First-principles data

LDA predicts that ruthenium at the iridium position (Ru_Ir) in rhombohedral RbIrTe2 [R-3m, no. 166] (1 in 7) (remark: doubtful: the moment doesn't fit the electron count, so bands are partly filled on this k-mesh) has a cell spin magnetic moment of 0.556 μ_B and a highest spin moment of any atom of 0.285 μ_B.
r2SCAN gives a neutral Te vacancy (next to 3 Sb) in a sheet of ScSbSe2Te (30-atom cell) (remark: doubtful) an electron affinity (EA) of 4.55 eV.
r2SCAN predicts that Ag substituting for Zn in BaZnSn2 [C2/c] (1 in 8) has a substitutional energy of 0.01 eV.
optPBE-vdW predicts that nitrogen at the oxygen position (N_O) in monoclinic Rb2In2As2O [C2/m, no. 12] (1 in 4) has a cell spin magnetic moment of 0.986 μ_B and a highest spin moment of any atom of 0.333 μ_B.
HSE12s predicts that the orthorhombic GaAsO4(110) surface [C2221, no. 20] (10.0 Å film) has an ionization energy of 9.62 eV.
In the lab, U2TlSe6 (Immm) shows a = 4.039, b = 5.552, c = 21.646 Å (100 K, diffraction, on the paper's own axes). PBEsol predicts that U2TlSe6 [Immm] has a unit-cell edge length a of 3.904 Å, a length of lattice vector b of 5.485 Å, a c-axis length of 21.42 Å, a mass density of 8.357 g/cm3, a mean nearest-neighbor separation of 2.834 Å and a smallest interatomic separation of 2.715 Å.
LDA gives monoclinic HfTe2 [C2/m, no. 12] an electronic DOS in a window of about ±0.4 eV centered on the Fermi energy of 0.271 states/eV per atom.
HSE06 gives arsenic at the sulfur position (As_S) in tetragonal Be2SSe [I-42d, no. 122] (1 in 8) a computed energy separation between the highest filled and lowest empty states of 0.000 eV.
PBEsol gives neutral copper on the hafnium site (Cu_Hf) in cubic Hf2FeCu [Fm-3m, no. 225] (32-atom cell, from the pure elements) a formation enthalpy of 1.02 eV.
HSE06 predicts that Y2Sc2Cu4O4TeSe3 [I4mm] (remark: doubtful: it includes the strain energy of another functional's geometry) has an energy relative to the composition-weighted average of YScCu2O2Se2 and YScCu2O2Te2 in their P4mm forms of 0.523 meV atom⁻¹.
PBEsol gives the tetragonal Sc4PdIn3(110) surface [P4/mmm, no. 123] (11.6 Å film) an electronic DOS in a window of about ±0.2 eV centered on the Fermi energy of 0.841 states/eV per atom.
HSE06 gives a neutral sulfur vacancy (V_S) (next to 4 Zn) in monoclinic HgZn4S2Te3 [Cm, no. 8] (30-atom cell) a computed largest energy gap near the Fermi level of 1.595 eV and a computed energy separation between the highest filled and lowest empty states of 1.595 eV.
TM gives bismuth at the sulfur position (Bi_S) (site 2 of 3) in monoclinic Ga2S3 [Cc, no. 9] (1 in 18) a cell spin magnetic moment of 1 μ_B and a highest spin moment of any atom of 0.390 μ_B.
optB88-vdW predicts that bismuth at the tin position (Bi_Sn) in monoclinic Al2SnWO8 [Cm, no. 8] (1 in 4) (remark: doubtful: it includes the strain energy of another functional's geometry) has a substitutional energy of 2.76 eV.
HISS predicts that the monoclinic RbBeI3(001) surface [C2/m, no. 12] (6.0 Å film) has a computed bandgap energy of 5.38 eV.
sX-LDA gives rhombohedral CsAcSSe [R3m, no. 160] a computed bandgap energy of 3.10 eV.
PBEsol predicts that tetragonal CoNi2Cu [P4/mmm, no. 123] has an electronic DOS in a window of about ±0.4 eV centered on the Fermi energy of 0.985 states/eV per atom, a spin polarization ratio near the Fermi energy of -54.27 % and a highest spin moment of any atom of 1.699 μ_B.
optB88-vdW predicts that monoclinic Ta3Mo3C4N2 [P2, no. 3] (remark: doubtful: it includes the strain energy of another functional's geometry) has an energy relative to the composition-weighted average of TaMoN2 and TaMoC2 in their Pmm2 forms of -107.0 meV atom⁻¹.
PBEsol gives aluminum at the silicon position (Al_Si) (site 5 of 7) in rhombohedral GeSi15 [R3, no. 146] (1 in 30) a substitutional energy of 0.35 eV.
PET-OMAD-S (machine-learned potential) predicts that the neutral yttrium self-interstitial (Y_i) in hexagonal Y6AlTe2 [P-62m, no. 189] (27-atom cell, from the pure elements) has a formation enthalpy of 2.39 eV.
HSE06 predicts that monoclinic ZrNbNiP [P21/m, no. 11] has an electronic DOS in a window of about ±0.4 eV centered on the Fermi energy of 0.545 states/eV per atom.
r2SCAN gives the tetragonal WRh2(101) surface [I41/amd, no. 141] (7.6 Å film) a WF of 4.60 eV.
r2SCAN predicts that the orthorhombic Ca2YAu3(010) surface [Cmmm, no. 65] (22.8 Å film) has an electronic DOS in a window of about ±0.2 eV centered on the Fermi energy of 0.618 states/eV per atom.
r²SCAN+rVV10 gives the tetragonal Nb5VW4(101) surface [P4/mmm, no. 123] (12.5 Å film) a WF of 3.92 eV.
HISS predicts that the tetragonal Sc2IrPt(110) surface [P4/mmm, no. 123] (9.1 Å film) (remark: doubtful: it includes the strain energy of another functional's geometry) has a γ_surf of 1.69 J m-2.
r²SCAN+rVV10 predicts that neutral germanium on the silicon site (Ge_Si) in monoclinic Al2GeSiO7 [Cc, no. 9] (44-atom cell, from the pure elements) (remark: doubtful: the cell isn't fully relaxed) has a formation enthalpy of 3.69 eV.
PBEsol predicts that a neutral As interstitial in In4GaAs3Sb2 [Cm] (30-atom cell, from the pure elements) has a formation enthalpy of 2.11 eV.
PBEsol predicts that cubic Mn8N [Fm-3m, no. 225] (remark: doubtful) has a lowest zone-centre optic mode frequency (negative when imaginary) of 117.9 cm⁻¹.
HSE06+D3(BJ) gives a neutral sulfur vacancy (V_S) (site 1 of 5) in trigonal TiPt4S10 [P-3m1, no. 164] (45-atom cell, from the pure elements) (remark: doubtful: it includes the strain energy of another functional's geometry) a formation enthalpy of 2.88 eV.
When bulk CdI2 (phase not stated) is measured, the band gap is 3.48 eV. rVV10 predicts that a sheet of CdI2 [P-3m1] (1 layer) has a computed bandgap energy of 2.25 eV.
rVV10 gives silicon at the bismuth position (Si_Bi) (site 3 of 3) in monoclinic Bi3InS6 [Cm, no. 8] (1 in 9) a computed largest energy gap near the Fermi level of 0.741 eV and a computed energy separation between the highest filled and lowest empty states of 0.000 eV.
PET-MAD-S 1.6 (machine-learned potential) gives the tetragonal Ag4CuZn5(110) surface [P4/mmm, no. 123] (4.2 Å film) a γ_surf of 0.96 J m-2.